{"compound": "NpGa₃", "space_group": "Pm3̄m", "method": "LDA", "V/N [A^3/atom]": 18}
{"compound": "InSb3S2Te4", "space_group": "Pm", "system": "+2% biaxial strain in the (001) plane", "method": "rev-vdW-DF2", "V/N [A^3/atom]": 30}
{"compound": "Sc₂MnCuSi₄", "space_group": "Amm2", "system": "-1.2% equibiaxial strain in (001)", "method": "r2SCAN", "V/N [A^3/atom]": 14}
{"compound": "YLa₃O₆", "space_group": "R3̄", "method": "r2SCAN", "V/N [A^3/atom]": 18}
{"compound": "SbS", "space_group": "P-3m1", "system": "+1% biaxial strain in the (0001) plane", "method": "r2SCAN+D4", "V/N [A^3/atom]": 26}
{"compound": "Mg4Nb2O9", "space_group": "P-3c1", "experiment": "volume 10.79 Å³/atom (diffraction)", "method": "PBEsol", "V/N [A^3/atom]": 11}
{"compound": "Mg2Ga2S5", "space_group": "P-3m1", "method": "sX-LDA", "V/N [A^3/atom]": 19}
{"compound": "TbOF", "space_group": "Cmme", "method": "PET-OMat-S (machine-learned potential)", "V/N [A^3/atom]": 12}